compound & space group & case & method & remark & result & experimental value \\
\hline
Mn$_{4}$Co$_{8}$Ga$_{3}$Si & R$\bar{3}$m, #166 & - & DFT (r2SCAN) & the magnetic order is undecided & largest atomic magnetic moment 2.97 μB; saturation magnetic polarisation J$_{s}$ 1.15 T; abs((N_↑ − N_↓)/(N_↑ + N_↓)) at E$_{F}$ 48 %; E(lowest non-FM order) − E(FM) 2 meV per magnetic atom & - \\
Tl2HgSe2 & Cmc21 & - & r²SCAN+rVV10 & - & E$_{form}$ -0.33 eV per atom & - \\
Pb$_{4}$Sn$_{2}$Ta$_{2}$O$_{13}$ & Imm2, #44 & - & DFT (r2SCAN) & - & magnetization M 0.00 μ_B/atom & - \\
Mg$_{6}$B$_{2}$N & P$\bar{6}$m2, #187 & - & phonons alone in r²SCAN, at 300 K & - & electron mean free path λ at room temperature (r2SCAN) 14.8 nm & - \\
stannite Cu2ZnSiTe4 & I-42m & - & DFT (r2SCAN) & - & shear modulus 28 GPa; E 72 GPa & - \\
La$_{3}$Au$_{3}$As$_{4}$ & I$\bar{4}$3d, #220 & - & a learned potential, quasi-harmonic to first order, on a structure that the potential relaxed and DFT didn't & - & MLIP-predicted CLTE at room temperature, averaged over the three axes 12.2 ppm/°C; mean α$_{L}$ (ML potential, 300–1000 K) 12.5 ppm/°C; MLIP-predicted mode-averaged Gruneisen parameter at room temperature 2.00; α$_{V}$ K$_{T}$ (300 K, ML potential) 3.49 MPa/K; linear thermal expansion coefficient along the a axis at room temperature from a machine-learning potential 12.2 ppm/°C; coefficient of thermal expansion in the b direction at room temperature calculated with a machine learning interatomic potential 12.2 ppm/°C & - \\
barium cuprate & Cmcm, #63 & - & r²SCAN+U with independent particles and r²SCAN+U's gap & - & high-frequency dielectric constant ε$_{∞}$ in the independent-particle approximation 5.57; abs. coeff. (589 nm) 37.34 per μm & - \\
Y2Zr3N6 & C2/m & - & DFT (r2SCAN) & - & magnetization M 0.00 μ_B/atom & - \\
SnTaS2 & P63/mmc & (0001) surface & DFT (PBEsol) & - & surface energy γ 0.44 J/m² & - \\
K$_{2}$MnV$_{2}$O$_{7}$ & C2/c, #15 & - & Boltzmann equation in r²SCAN+rVV10 & without scattering by spins & r2SCAN Boltzmann-transport lattice thermal conductivity anisotropy (highest/lowest direction) at room temperature 1.28; lowest directional κ$_{L}$ at room temperature (r2SCAN, phonon BTE) 1.16 W m⁻¹ K⁻¹; r²SCAN+rVV10 κ$_{l}$,avg at room temperature 1.28 W m⁻¹ K⁻¹ & - \\
orthorhombic BeSiN2 & Pna21 & - & hybrid DFT (HSE06) & - & calculated energy band gap 6.50 eV & - \\
silver monoiodide & P6$_{3}$mc, #186 & - & PBEsol, with HSE06's band energies & - & n-type weighted mobility μ$_{n}$(m$_{d}$*/m$_{0}$)^(3/2) 16 cm²/Vs; electron mobility μ$_{n}$ parallel to c (tetragonal, trigonal or hexagonal symmetry) 180 cm²/Vs & - \\
ZrNiBi & F-43m & (100) surface, no spin & DFT (r2SCAN) & - & WF 3.95 eV & - \\
Sc$_{3}$Fe & Cmcm, #63 & double counting: fixed, bands: r2scan, kelvin: 600 & r²SCAN+DMFT at 600 K with a fixed double counting & with mostly assumed scattering & paramagnetic-state power factor at 600 K from dynamical mean-field theory 0.0 μW/(cm K²); κ$_{e}$(600 K) from paramagnetic DMFT 12.7 W m⁻¹ K⁻¹ & - \\
Sb5Te4 & P-3m1 & - & DFT (r2SCAN) & - & root-mean-square Fermi speed ⟨v_F²⟩^(1/2) 6.71 10⁵ m/s; a-axis plasma frequency 4.39 eV; b-axis plasma energy ħω_p 4.39 eV; c-axis plasma frequency 3.06 eV & - \\
As$_{2}$Te$_{2}$Se & P2$_{1}$/c, #14 & - & r²SCAN+rVV10 & - & bulk modulus 21 GPa & - \\
Ti2V3O10 & Pmn21 & - & r²SCAN+U & - & atomic volume 10.1 Å³/atom & - \\
V3Fe2SiN & Fd-3m & - & DFT (r2SCAN) & - & atomic volume 10.9 Å³/atom & - \\
Dy$_{6}$MgSc$_{2}$HfS$_{14}$ & P2/m, #10 & - & r²SCAN+rVV10 & - & current spin polarization (I$_{maj}$ − I$_{min}$)/(I$_{maj}$ + I$_{min}$) 0.00 %; root-mean-square Fermi speed ⟨v_F²⟩^(1/2) 3.53 10⁵ m/s; minimum plasma energy ħω_p over all directions 0.88 eV; bulk resistivity times mean free path, ρ$_{0λ}$ 58.5 10⁻¹⁶ Ω m²; ρ$_{0λ}$ along the optimal transport axis 31.0 10⁻¹⁶ Ω m²; ρλ along the worst axis 168.5 10⁻¹⁶ Ω m² & - \\
hafnium zirconate & P$\bar{4}$m2, #115 & - & r²SCAN+rVV10 & - & atomic volume 11.1 Å³/atom & - \\
ScIn$_{2}$S$_{4}$ & Imma, #74 & - & r²SCAN+rVV10 & - & magnetization M 0.00 μ_B/atom & - \\
KFeS2 & C2/m & - & DFT (r2SCAN) & - & atomic volume 25.7 Å³/atom & KFeS2 (C2/c): volume 24.80 Å³/atom (diffraction) \\
Cd$_{4}$SiAs$_{4}$ & P$\bar{4}$2$_{1}$c, #114 & temperature: 300 & Boltzmann equation in r²SCAN+rVV10 & - & orientation-averaged phonon thermal conductivity at room temperature from r²SCAN Boltzmann transport calculations 0.57 W m⁻¹ K⁻¹; lowest directional κ$_{L}$ at room temperature (r2SCAN, phonon BTE) 0.51 W m⁻¹ K⁻¹; r2SCAN Boltzmann-transport lattice thermal conductivity anisotropy (highest/lowest direction) at room temperature 1.18; mean relative phonon linewidth at room temperature (dispersion-corrected r2SCAN) 7.8 %; proportion of κ$_{lat}$ due to interband phonon tunnelling at room temperature (r2SCAN with vdW interactions) 47 % & - \\
AlAsS & P2$_{1}$3, #198 & - & r²SCAN+rVV10 & - & atomic volume 18.1 Å³/atom & - \\